Calculated properties

tetragonal ZrTiO₄ in I4̄m2, tetragonal (+4.5% biaxial strain in (001), no Poisson relaxation) was studied in HSE06 hybrid DFT, where its calculated minimum direct band gap equals 3.555 eV. Measurements on unstrained ZrTiO4 (alloy, Pbcn) find a band gap of 3.65 eV (diffuse reflectance at room temperature).
orthorhombic ScCoSi in Pnma, orthorhombic (-1.5% uniaxial strain parallel to [100]) was studied in DFT (PBEsol), where its total energy per atom referenced to zero strain equals 1.695 meV/atom and its stress along the uniaxial loading direction (positive for tension) equals -2.666 GPa.
Within PBE+D3(BJ), trigonal AlBN₂ in P3̄m1, trigonal (under an applied pressure of 1 GPa) is found to have a V/N of 11.8 A^3/atom.
Within PBE+D3(BJ), W5S6Se4 in Cm (-2.4% biaxial strain in the (001) plane) (remark: doubtful) is found to have an effective mass of electrons of 0.49 m0.
orthorhombic WMoGeSi₃ in Amm2, orthorhombic was studied in DFT (PBEsol), where its unit-cell parameter a equals 4.562 Å, its b equals 4.561 Å, its c-axis length equals 7.908 Å, its theoretical density equals 8.812 g/cc, its average nearest-neighbour interatomic distance equals 2.603 Å and its min. Si–1NN distance equals 2.580 Å.
Within GFN1-xTB (tight binding), trigonal B₂NAs in P3m1, trigonal is found to have an electronic DOS in a window of about ±0.2 eV centered on the Fermi energy of 0.015 states/eV per atom.
monoclinic Al₃NPSb in Cm, monoclinic (+1% uniaxial strain parallel to [100]) was studied in DFT (PBEsol), where its V/N equals 18.4 A^3/atom.
Within r2SCAN+D3(BJ), trigonal HgZnS₂ in P3̄m1, trigonal (remark: doubtful: it includes the strain energy of another functional's geometry) is found to have a ΔEf of -0.45 eV per atom.
Within DFT (PBEsol), Mg2Cd2SSeTe2 in Pmm2 (+0.5% biaxial strain in the (001) plane) is found to have an effective mass of electrons of 0.14 m0.
rhombohedral Al₂PBr in R3̄m, rhombohedral (under an applied pressure of 0.5 GPa) was studied in DFT-LDA, where its electronic DOS in a window of about ±0.2 eV centered on the Fermi energy equals 0.433 states/eV per atom.
monoclinic WMoO₆ in Pm, monoclinic (under biaxial strain of +1.2% in the (001) plane) was studied in rev-vdW-DF2, where its calculated minimum direct band gap equals 2.457 eV.
monoclinic BaSrGa₄Te₈ in C2, monoclinic (+0.75% uniaxial strain parallel to [001]) was studied in HSE06@PBE, where its calculated minimum direct band gap equals 1.261 eV.
GaSb (lattice parameters set to GaBi values) was studied in PET-OMat-S (machine-learned potential), where its isotropic shear modulus μ (Hill approximation) equals 23.48 GPa, its Young's modulus (Voigt–Reuss–Hill average) equals 53.11 GPa, its elastic modulus C11 equals 47.48 GPa, its elastic modulus C12 equals 12.22 GPa, its elastic modulus C44 equals 28.45 GPa and its VRH Poisson's ratio equals 0.131. Measurements on unstrained GaSb (F-43m) find a shear modulus of 34.2 GPa (isotropic average of measured elastic constants), a C11 of 88.34 GPa (single crystal, 300 K) and a C44 of 43.3 GPa (single crystal, 298 K, adiabatic). Measurements on unstrained GaSb (cubic, F-43m) find a C12 of 40.23 GPa. Measurements on unstrained GaSb (sphalerite, F-43m) find a Poisson's ratio of 0.3. Measurements on unstrained GaSb (zincblende, F-43m) find a Young's modulus of 88 GPa (isotropic polycrystal average).
Within DFT (PBE), tetragonal MgLu₂O₄ in I4/mmm, tetragonal (under an applied pressure of 1.5 GPa) (remark: doubtful; without LO-TO splitting) is found to have a highest optical phonon frequency at Γ of 863 cm-1.
orthorhombic Au₂CuInSn₄ in Pmn2₁, orthorhombic was studied in DFT (PBE), where its calculated bandgap equals 0.00 eV.
Within DFT (PBE), orthorhombic PbSiCSn in Pmm2, orthorhombic is found to have a calculated bandgap of 0.00 eV.
Within PBE+SOC, tetragonal YLuAl₂O₆ in I4̄2m, tetragonal (under an applied pressure of 5 GPa) is found to have a calculated bandgap of 3.82 eV.
orthorhombic HfW₂TiO₈ in Cmmm, orthorhombic (+0.5% uniaxial strain parallel to [001]) was studied in r2SCAN meta-GGA, where its unit-cell parameter a equals 6.677 Å, its b equals 6.894 Å, its c-axis length equals 5.931 Å, its theoretical density equals 8.784 g/cc, its average nearest-neighbour interatomic distance equals 1.994 Å and its min. Hf–1NN distance equals 2.049 Å.
Within B3LYP, rhombohedral Bi₃Sb in R3m, rhombohedral (under biaxial strain of +0.5% in the (0001) plane) is found to have a calculated bandgap of 0.00 eV.
Within DFT (PBE), a nanosheet of WS₂ (in-plane strain: +3%, biaxial) is found to have a softest optical mode frequency at q = 0 (negative if unstable) of 278.6 cm-1.
A nanosheet of Cr₃Te₄ was studied in WC, where its net spin moment equals 1.43 μB per atom.
Within DFT (PBEsol), monoclinic ZrSi₃O₈ in P2/m, monoclinic is found to have a ΔEf of -2.85 eV per atom.
cubic Li₂NaPb in Fm3̄m, cubic was studied in MACE-MPA-0 (machine-learned potential) (remark: without LO-TO splitting), where its highest optical phonon frequency at Γ equals 274 cm-1.
rhombohedral BiRuFe₂O₆ in R3, rhombohedral (under an applied pressure of 5 GPa) was studied in DFT (PBE) (remark: not the ground state), where its V/N equals 11.6 A^3/atom.
Within DFT (PBE), HgNCl in P21/c (at 4 GPa) is found to have a V/N of 23.4 A^3/atom.
Li2TaNbO6 in R-3 (+2% uniaxial strain along [11-20]) was studied in DFT (PBEsol), where its V/N equals 10.7 A^3/atom.
trigonal Ag₂PbGeO₄ in P3̄m1, trigonal was studied in DFT-LDA (remark: without LO-TO splitting), where its highest optical phonon frequency at Γ equals 544 cm-1.
monoclinic GaAl₅Sb₆ in Pm, monoclinic ([010], [100] shear strain component = +2.25%) was studied in DFT (PBEsol), where its average nearest-neighbour interatomic distance equals 2.658 Å, its min. Sb–1NN distance equals 2.651 Å and its longest center-to-vertex distance in the Sb coordination polyhedron equals 2.681 Å.
Within DFT (PBE), monoclinic Ba₂HgZnO₄ in P2, monoclinic (under biaxial strain of +3% in the (100) plane) is found to have a calculated bandgap of 1.52 eV.
TiPt3Al8 in C222 was studied in DFT (PBEsol), where its calculated bandgap equals 0.00 eV.
rhombohedral Gd₂LaCo₂ in R3̄, rhombohedral was studied in PBE+U, where its V/N equals 23.3 A^3/atom.
Within DFT (PBEsol), cubic La₂FeAlO₆ in Fm3̄m, cubic is found to have a unit-cell parameter a of 7.539 Å, a theoretical density of 7.078 g/cc and an average nearest-neighbour interatomic distance of 2.034 Å.